formula	symmetry	system	experiment	theory	result
Hf3P4	I-43d	-	-	r2SCAN+rVV10	formation enthalpy -1.13 eV per atom
NbMoMnB2	P4/mbm	-	-	r2SCAN	bulk modulus B0 247 GPa
Sr3RuO5	P4/mbm	-	-	r2SCAN	formation enthalpy -2.48 eV per atom
ZrO2	Pca21	-	volume 11.28 Å³/atom (diffraction)	PBEsol	volume 11.2 A^3/atom
Mg2TiO3	P-3m1	-	-	r2SCAN+U	bulk modulus B0 164 GPa
MgRu2Te5	Pmn21	-	-	r2SCAN+rVV10	formation enthalpy -0.52 eV per atom
La2FeGe4	Amm2	double counting: fixed, kelvin: 600	-	PBEsol+DMFT at 600 K with a fixed double counting, paramagnetic	paramagnetic DMFT band gap 0.0 eV; DMFT mass enhancement 2.10; DMFT Sommerfeld coefficient Cel/T per formula unit 39.5 mJ/(mol K²); largest long-lived local moment of the paramagnet along a single axis from dynamical mean-field theory 1.30 Bohr magnetons; largest instantaneous local magnetic moment along one axis from DMFT 2.08 Bohr magnetons
Li₄Si₃B₄F₂₈	I4̄3m, cubic	-	-	r2SCAN	volume 13.8 A^3/atom
FePO₄ (ferric orthophosphate)	C222₁, orthorhombic	(110) face	-	r2SCAN+U	ionization energy 8.57 eV
CuAgK₄SiF₁₂	P2/m, monoclinic	-	-	r2SCAN+U+rVV10	modulus of rigidity 13 GPa; Young's modulus 36 GPa
copper gallium oxide (CuGa₃O₅)	P6₃/mmc, hexagonal	-	-	r2SCAN	formation enthalpy -1.76 eV per atom
Cu₃SiO₃	Pmc2₁, orthorhombic	-	-	r2SCAN	calculated bandgap 0.00 eV
Al₆O₁₀	C2/m, monoclinic	-	-	r2SCAN	volume 9.3 A^3/atom
VTaO₄F₂	P1, triclinic	-	-	HSE06	calculated bandgap 4.22 eV
FeSi (iron monosilicide)	Pm3̄m, cubic	-	-	HSE06, intrinsic part, bands filled at 300 K	spin-Hall conductivity (SHC) at the HSE06 level 14 ħ/e S/cm; unconventional spin Hall conductivity (HSE06, spin polarisation along the spin flow) 0 ħ/e S/cm
thallium bismuth telluride (Tl₉BiTe₆)	I4/m, tetragonal	(114) face	-	r2SCAN+rVV10	specific surface energy 0.37 J m⁻²